Task: estimate the PBEsol result for Cu2BaO2 [I41/amd].
Answer: density 6.113 g cm⁻³, average distance from each atom to its closest neighbor 1.979 Å, unit-cell parameter a 5.674 Å, c 10.01 Å and mean bond length between the Ba site and its 4 nearest neighbours 2.724 Å
In experiments on Cu2BaO2 (I41/amd), a = 5.722, c = 10.064 Å (diffraction).

Task: estimate the PBEsol result for rock-salt AgCl [Fm-3m] (remark: without LO-TO splitting).
Answer: highest Γ-point phonon frequency 117 cm⁻¹
Experimentally, AgCl (Fm-3m) has a highest zone-centre phonon of 105 cm⁻¹ (290 K, far-infrared reflection).

Q: What does rev-vdW-DF2 give for NbSn3Se8 [P-6m2] (remark: doubtful: it includes the strain energy of another functional's geometry)?
A: The enthalpy of formation is -0.22 eV/atom.

Q: What does PBE give for HfTi3O8 [C2/m] (+3.6% biaxial strain in the (001) plane)?
A: The maximum first-shell Ti–neighbour separation r_max is 2.047 Å and the perpendicular strain ε_⊥ along the (001) normal is -4.202 %.

Task: estimate the PBEsol result for TiV2NbO8 [Pm].
Answer: unit-cell parameter a 6.079 Å, lattice parameter b 3.871 Å, c 8.565 Å, density 3.054 g cm⁻³, average distance from each atom to its closest neighbor 1.838 Å and interaxial angle β in the conventional cell 90.02 deg

Q: What does PBEsol give for MnP-type FeAs [Pnma] (-0.8% biaxial strain in the (001) plane)?
A: The highest spin moment of any atom is 0.870 μB, the E_strained − E_unstrained is 1.674 meV per atom and the mean in-plane normal stress in the tension-positive convention is -2.556 GPa.
As measured, unstrained FeAs (MnP type, Pnma) has an ordered moment of 0.5 μB (for Fe, double-helical spin order).

Task: estimate the PBE+U result for BaTi2SnO6 [Fm-3m].
Answer: average volume per atom 12.9 Å^3/atom

Q: What does SevenNet-0 (machine-learned potential) give for LaYAl2O6 [P-3m1] (remark: without LO-TO splitting)?
A: The highest Γ-point phonon frequency is 857 cm⁻¹.

Q: What does PBE give for Si6GeC5 [P31m] (-2% biaxial strain in the (0001) plane)?
A: The orientationally averaged effective hole mass (harmonic average) is 0.551 m_e and the mean in-plane normal stress in the tension-positive convention is -10.05 GPa.

Task: estimate the PET-OMAD-S (machine-learned potential) result for TaNb2VC2 [Cm].
Answer: average volume per atom 13.0 Å^3/atom

Q: What does PBEsol give for Al6MoO12 [R-3]?
A: The static dielectric constant κ is 24.3.

Task: estimate the PET-OMAD-S (machine-learned potential) result for GeSi4C5 [P3m1].
Answer: enthalpy of formation -0.13 eV/atom

Task: estimate the MACE-MPA-0 (machine-learned potential) result for SrGe2Si2 [P-3m1].
Answer: C44 30.45 GPa, VRH Poisson's ratio 0.361, aggregate compressional wave velocity V_P 3.930 km/s, transverse sound velocity v_t of the polycrystalline aggregate 1.834 km/s and elastic-constant Debye temperature T_D 216.5 K

Task: estimate the PET-OMAD-S (machine-learned potential) result for BaSrNI [R3m].
Answer: minimum optical phonon frequency ω_min at the Γ point (imaginary modes negative) 54.84 cm⁻¹

Task: estimate the PBEsol result for Pb2HfTiO6 [I4mm].
Answer: enthalpy of formation -2.50 eV/atom

Q: What does HSE06@PBE give for a sheet of In2SeS?
A: The calculated minimum direct energy gap is 2.638 eV.

Q: What does GW (G0W0 from PBEsol) give for GaN (at 8 GPa)?
A: The calculated minimum direct energy gap is 3.429 eV.
As measured, GaN (P63mc) at ambient pressure has a band gap of 3.36 eV (300 K, direct).

Q: What does PET-OMAD-S (machine-learned potential) give for AgCuAs2S2 [Pmc2_1]?
A: The bulk modulus B_0 is 64 GPa.

Q: What does PBEsol+D3 give for Cs2PbO3 [Cmc2_1] (at 4 GPa)?
A: The m_e* is 0.45 m_e.

Task: estimate the PBE result for HfTiI8 [P2].
Answer: calculated band gap 1.01 eV

Task: estimate the PBE result for La2YTi3O9 [P-3m1].
Answer: average volume per atom 12.2 Å^3/atom

Q: What does PBE give for Hf2BO [R-3m]?
A: The near-Fermi-level density of states (DOS, window half-width ≈ 0.2 eV) is 0.304 states/eV per atom and the ⟨v_F⟩ is 6.547 10⁵ m/s.

Q: What does r2SCAN give for HfZrMo2N4 [Pmm2] (+2% biaxial strain in the (001) plane)?
A: The maximum first-shell N–neighbour separation r_max is 2.280 Å and the perpendicular strain ε_⊥ along the (001) normal is -1.263 %.

Q: What does rigid-ion Morse (force field) give for GeSi3O8 [C2] (-0.8% uniaxial strain along [100])?
A: The average volume per atom is 14.3 Å^3/atom.

Task: estimate the PBE result for PdFe [Pm-3m] (remark: not the ground state; without LO-TO splitting).
Answer: highest Γ-point phonon frequency 170 cm⁻¹

Q: What does CHGNet 0.3.0 (machine-learned potential) give for BN [F-43m] (+2% biaxial strain in the (001) plane, other dimensions held) (remark: without LO-TO splitting)?
A: The highest Γ-point phonon frequency is 751 cm⁻¹.
Experimentally, unstrained BN (F-43m) has a highest zone-centre phonon of 1054 cm⁻¹.

Task: estimate the rigid-ion Morse (force field) result for SiGe3O8 [Immm] (-1.5% biaxial strain in the (001) plane).
Answer: E_strained − E_unstrained 8.876 meV per atom and mean in-plane normal stress in the tension-positive convention -10.67 GPa

Task: estimate the rVV10 result for WMoO6 [Pm] (-2.4% uniaxial strain along [010]) (remark: without LO-TO splitting).
Answer: highest Γ-point phonon frequency 1003 cm⁻¹

Task: estimate the PET-OMat-S+D3(BJ) (machine-learned potential) result for ScAlO3 [Cm] (+1.5% biaxial strain in the (100) plane, other dimensions held).
Answer: E_strained − E_unstrained 5.326 meV per atom and mean in-plane normal stress in the tension-positive convention 4.910 GPa

Q: What does SevenNet-0 (machine-learned potential) give for a sheet of WSSe (remark: without LO-TO splitting)?
A: The highest Γ-point phonon frequency is 388 cm⁻¹.

Task: estimate the PBEsol result for GaAlN2 [C2/m].
Answer: static dielectric constant κ 30.1

Task: estimate the PBE result for PrMn3C2 [P6/mmm] (remark: doubtful).
Answer: enthalpy of formation -0.25 eV/atom